Calculated properties

r2SCAN+rVV10 predicts that α-Al2O3 has an average volume per atom of 8 Å3/atom. When it is measured, the volume is 8.53 Å³/atom (diffraction).

r2SCAN+rVV10 gives rock-salt LaSb [Fm-3m] (no spin) an average volume per atom of 35 Å3/atom. Experiment gives LaSb (Fm-3m) a volume of 33.93 Å³/atom (diffraction).